Simulation summary

When InRh2H2 in I4/mmm is calculated with r2SCAN+rVV10, the bulk modulus is 190 GPa.
When Bi4Y2O8Te in P4/mmm is calculated with r2SCAN+rVV10, the bulk modulus is 65 GPa.
We ran r2SCAN on BaCe2ZrN4 in Cmmm and found that its bulk modulus is 135 GPa.
We ran r2SCAN+U on Na4Fe5Ge7O24 in P1 and found that its bulk modulus is 83 GPa.
When Al3In4N7 in P3 is calculated with r2SCAN+rVV10, the bulk modulus is 171 GPa.
We ran r2SCAN+rVV10 on RaNbO3 in P63/mmc and found that its bulk modulus is 157 GPa.
We ran r2SCAN+rVV10 on Ga7P7H3Cl3 in Cm and found that its bulk modulus is 41 GPa.
We ran r2SCAN+rVV10 on Ge2ON2 in Imm2 and found that its bulk modulus is 82 GPa.
When GaInLi2Te2Se2 in C2 is calculated with r2SCAN+rVV10, the bulk modulus is 34 GPa.
When Ru8HfSi7 in R-3m is calculated with r2SCAN, the bulk modulus is 267 GPa.
When CuLaOI2 in P21/m is calculated with r2SCAN, the bulk modulus is 18 GPa.
When KNaAl2Te2S2 in P-1 is calculated with r2SCAN+rVV10, the bulk modulus is 22 GPa.
In experiments on CoSi (P213), the bulk modulus is 207 GPa. We ran r2SCAN on B20 CoSi in P213 and found that its bulk modulus is 247 GPa.
We ran r2SCAN+rVV10 on PtSrTe in P213 and found that its bulk modulus is 64 GPa.
When Hg3Os4Zr6 in I4/mmm is calculated with r2SCAN, the bulk modulus is 136 GPa.
When Al7Mn3Sc3Si5 in P63/mmc is calculated with r2SCAN, the bulk modulus is 126 GPa.